| formula | symmetry | system | theory | remark | result | measured |
|---|---|---|---|---|---|---|
| Fe6GaGe2 | P-62m | - | PBEsol+SOC | - | DOS near EF (about ±0.2 eV) 0.902 states/eV per atom; highest spin magnetic moment among all atomic sites 2.168 Bohr magnetons; largest single-atom μ_orb (magnitude) 0.065 Bohr magnetons | - |
| SrNiIn | Pnma, #62 | - | PBEsol | - | min. optical phonon freq. at Γ (imag. as negative) 67.48 cm⁻¹ | - |
| zinc-blende beryllium telluride | - | +6.75% [110]/[001] shear strain | PBEsol+D3(BJ) | - | calculated electronic band gap 2.49 eV | unstrained BeTe (zinc blende, F-43m): band gap = 2.8 eV (300 K, indirect, optical reflection) |
| Pb7SnS6Se2 | P2/m, #10 | biaxially strained by +3% in the (100) plane | r2SCAN | - | volume 28.2 Å³ per atom | - |
| YCo2Mg3 | P6/mmm, #191 | - | PBEsol+DMFT | - | largest screened d-shell local moment in the paramagnetic phase 0.652 Bohr magnetons; maximum equal-time d-shell moment 1.427 Bohr magnetons; quasiparticle mass enhancement factor m*/mb 2.390 | - |
| NbRu3O8 | C2/m, #12 | under 5 GPa pressure | PET-MAD-S 1.6 (machine-learned potential) | - | volume 10.6 Å³ per atom | - |
| Ba3HfMn2O9 | P-3m1 | +4.5% shear strain between [0001] and [11-20] | TASK | - | magnetic moment 0.00 Bohr magnetons per atom | - |
| BaPdS2 | Cmcm, #63 | biaxially strained by -1% in the (001) plane | TASK | - | average electron effective mass 0.69 m0 | - |
| GaGeBi2 | Fm-3m, #225 | - | PBEsol | - | volume 24.2 Å³ per atom | - |
| BaBiN3 | Pm-3m, #221 | lattice fixed to that of BaBiO3 | PBEsol+SOC | - | DOS near EF (about ±0.2 eV) 1.102 states/eV per atom | - |
| KAgHgS2 | C2/m, #12 | biaxially strained by +3% in the (010) plane | mBJ | - | average electron effective mass 0.41 m0 | - |
| KLuTe2 | R-3m, #166 | - | r2SCAN | - | Debye temperature (elastic) 193.4 K | - |
| CrCu3 | I4/mmm, #139 | lattice fixed to that of CrAl3 | r2SCAN | - | DOS near EF (about ±0.4 eV) 0.364 states/eV per atom; isotropic shear modulus μ (Hill approximation) 26.09 GPa; Young's modulus (Voigt–Reuss–Hill average) 66.72 GPa; highest spin magnetic moment among all atomic sites 3.777 Bohr magnetons; Poisson's ratio νH in the Hill approximation 0.279 | - |
| Bi4P2Se3 | P-3m1 | - | MACE-MPA-0+D3(BJ) (machine-learned potential) | - | enthalpy of formation -0.19 eV per atom | - |
| C5H4N2O2 | P2_1/m, #11 | under 1 GPa pressure | r2SCAN+rVV10 | doubtful | average electron effective mass 2.94 m0 | - |
| ErZrCo2 | P4/mmm | - | MACE-MPA-0 (machine-learned potential) | - | enthalpy of formation -0.27 eV per atom | - |
| Na2OsCl6 | R-3, #148 | biaxially strained by -0.5% in the (0001) plane | HSE06 | - | magnetic moment 0.22 Bohr magnetons per atom | - |
| YAgSe2 | P-42_1m, #113 | - | SevenNet-0 (machine-learned potential) | - | bulk modulus 49 GPa | - |
| Cr7Te8 | C2/m, #12 | - | MACE-MPA-0 (machine-learned potential) | - | volume 24.1 Å³ per atom | - |
| Pd5Si2 | C2/c, #15 | - | PBEsol | - | DOS near EF (about ±0.4 eV) 0.329 states/eV per atom | - |
| Li14P2N6O3 | P-3, #147 | biaxially strained by -1.2% in the (0001) plane | r2SCAN | - | cell length a 5.558 Å; cell parameter along the c axis 7.999 Å; mass density 2.260 g/cm^3; average nearest-neighbor distance 1.840 Å; minimum first-shell coordination distance d_min of O 1.755 Å; longest O bond length in the first coordination shell 1.987 Å | unstrained Li14P2N6O3 (P-3): a = 5.688, c = 8.085 Å (powder X-ray diffraction) |
| Li4CrFe3O8 | P2/m, #10 | biaxially strained by -1.6% in the (001) plane | CHGNet 0.3.0 (machine-learned potential) | - | elastic strain energy 3.744 meV per atom; average in-plane stress (tensile positive) -4.008 GPa | - |
| MgCdPt4Ga2 | Cmmm, #65 | - | PBEsol | - | volume 15.2 Å³ per atom | - |
| HfFeCu4 | F-43m | - | HSE06 | - | highest spin magnetic moment among all atomic sites 3.036 Bohr magnetons | - |
| FePt6Au | I4/mmm, #139 | lattice fixed to that of FePt6Cu | r2SCAN | - | magnetic moment 0.00 Bohr magnetons per atom | - |
| Pb3Ge3Si2 | R3m, #160 | - | PET-OMat-S (machine-learned potential) | - | volume 28.2 Å³ per atom | - |
| MoPd5Si4 | P4/mmm | - | r2SCAN | - | min. optical phonon freq. at Γ (imag. as negative) 32.04 cm⁻¹ | - |
| USn | R-3m, #166 | uniaxial strain ∥ [0001]: +0.8% | r2SCAN | - | DOS near EF (about ±0.2 eV) 1.283 states/eV per atom; average Fermi velocity 3.263 10⁵ m/s; spin polarization near the Fermi level 63.75 %; highest spin magnetic moment among all atomic sites 2.040 Bohr magnetons; elastic strain energy 0.862 meV per atom; longitudinal stress in uniaxial tension (+) or compression (−) 1.407 GPa | - |
| SnPbAs2 | R3m, #160 | +1.2% [11-20]/[1-100] shear strain | rMS-RPBEl | - | calculated electronic band gap 0.00 eV | - |
| RbPbRhF6 | F-43m, #216 | under 2 GPa pressure | HSE06 | - | calculated lowest direct bandgap 4.187 eV | - |
| Cs2NaBi | P6_3/mmc, #194 | - | PBEsol | without LO-TO splitting | ω_max(Γ) 126 cm⁻¹ | - |
| V2W2Mo3 | C2/m, #12 | biaxially strained by -0.75% in the (001) plane | PBEsol | - | DOS near EF (about ±0.2 eV) 0.502 states/eV per atom; elastic strain energy 2.577 meV per atom; average in-plane stress (tensile positive) -3.662 GPa | - |